{"compound": "WC-type NbN", "method": "DFT-PBE", "density of states at the Fermi level [states/eV per atom]": 0.112}
{"compound": "LuPb2AsO6", "space_group": "P4/mmm", "system": "at 20 GPa", "method": "DFT-HSE06", "computed smallest direct gap [eV]": 1.259}
{"compound": "YScB₂O₆", "space_group": "R3̄", "system": "+1% isotropic strain within the (0001) plane", "method": "DFT-r2SCAN", "volume [Å³ per atom]": 11.0}
{"compound": "Al₂O₃", "space_group": "R3m", "observed": "Al2O3 (R-3c): band gap = 8.8 eV", "method": "GW (G0W0 from PBE)", "computed smallest direct gap [eV]": 6.374}
{"compound": "In₂PAs", "space_group": "P4̄m2", "method": "SCAN", "computed smallest direct gap [eV]": 0.467}
{"compound": "LiAsSe₂", "space_group": "R3̄m", "method": "PET-OMat-S (machine-learned potential)", "shear modulus (Hill average) [GPa]": 27.27, "Young's modulus (Hill average) [GPa]": 67.58, "elastic constant C11 [GPa]": 93.23, "elastic constant C12 [GPa]": 26.95, "elastic constant C13 [GPa]": 21.11, "elastic constant C33 [GPa]": 68.73}
{"compound": "NaSb", "space_group": "P2₁/c", "method": "DFT-PBEsol", "shortest distance from Na to another atom [Å]": 3.202}
{"compound": "Cs2PNO6", "space_group": "Pm", "system": "-1% biaxial strain in the (100) plane", "method": "WC", "computed smallest direct gap [eV]": 3.009}
{"compound": "WMoN₂", "space_group": "Cc", "system": "-3% isotropic strain within the (001) plane", "method": "DFT-PBEsol", "volume [Å³ per atom]": 9.6}
{"compound": "Cs₂Sn₂Cl₃Br₃", "space_group": "P4̄m2", "method": "DFT (LDA)", "lowest optical phonon at the zone centre (negative if imaginary) [cm⁻¹]": -70.90}
{"compound": "LuScAl2O6", "space_group": "P4/mmm", "method": "SevenNet-0 (machine-learned potential)", "remark": "without LO-TO splitting", "highest zone-center phonon [cm⁻¹]": 889}
{"compound": "PbSnMoO₆", "space_group": "P312", "method": "DFT-r2SCAN", "remark": "doubtful", "electron effective mass [electron masses]": 0.72}
{"compound": "AgGaSSe", "space_group": "P1", "system": "P1 order with 67% unlike pairs", "method": "DFT-PBE", "density [g/cm³]": 4.994, "mean distance to the nearest neighbour [Å]": 2.420}
{"compound": "Hg₂ZnTe₃", "space_group": "C2", "system": "-0.5% strain applied along the [100] axis", "method": "r²SCAN+SOC", "computed smallest direct gap [eV]": 1.207}
{"compound": "GaAl₄As₅", "space_group": "R3m", "system": "+1.2% strain applied along the [0001] axis", "method": "DFT (LDA)", "volume [Å³ per atom]": 22.5}
{"compound": "SrSi₂", "space_group": "P3̄m1", "method": "MACE-MPA-0 (machine-learned potential)", "lowest optical phonon at the zone centre (negative if imaginary) [cm⁻¹]": 158.6}
{"compound": "YGaAlN₃", "space_group": "Cm", "system": "+3% strain applied along the [100] axis", "method": "DFT-PBE", "electron effective mass [electron masses]": 0.68}
{"compound": "Hf2TaNbN4", "space_group": "P3m1", "system": "P3m1 order with 10% unlike pairs", "method": "TPSS", "remark": "doubtful: it includes the strain energy of another functional's geometry", "energy relative to the P3m1 order with 20% unlike pairs [meV/atom]": 9.518}
{"compound": "CdMgAl₄O₈", "space_group": "F4̄3m", "method": "SevenNet-l3i5 (machine-learned potential)", "lowest optical phonon at the zone centre (negative if imaginary) [cm⁻¹]": 156.7}
{"compound": "rutile VO₂", "system": "+1.2% isotropic strain within the (110) plane", "observed": "unstrained VO2 (C4 (rutile type), P42/mnm): density = 4.65 g/cm³; unstrained VO2 (tetragonal, P42/mnm): a = 4.549 Å", "method": "DFT-PBEsol", "lattice constant a [Å]": 4.555, "lattice constant c [Å]": 2.839, "density [g/cm³]": 4.676, "mean distance to the nearest neighbour [Å]": 1.915, "shortest distance from O to its first shell of neighbours [Å]": 1.910, "longest distance from O to its first shell of neighbours [Å]": 1.950}
{"compound": "C54 TiSi₂", "space_group": "Fddd", "system": "+2.25% isotropic strain within the (001) plane", "method": "MS2", "density of states within about 0.2 eV of the Fermi level [states/eV per atom]": 0.354}
{"compound": "CoSe", "space_group": "P6₃/mmc", "method": "PET-OMat-S (machine-learned potential)", "remark": "without LO-TO splitting", "highest zone-center phonon [cm⁻¹]": 224}
{"compound": "Hg5Se4Te", "space_group": "I-4m2", "system": "+1% uniaxial strain along [001]", "method": "Stillinger-Weber (force field)", "energy relative to the unstrained cell [meV/atom]": 0.324, "uniaxial stress, positive in tension [GPa]": 0.357}
{"compound": "Zn₃WS₆", "space_group": "Fm3̄m", "method": "DFT-PBE", "remark": "doubtful", "density of states within about 0.2 eV of the Fermi level [states/eV per atom]": 0.805}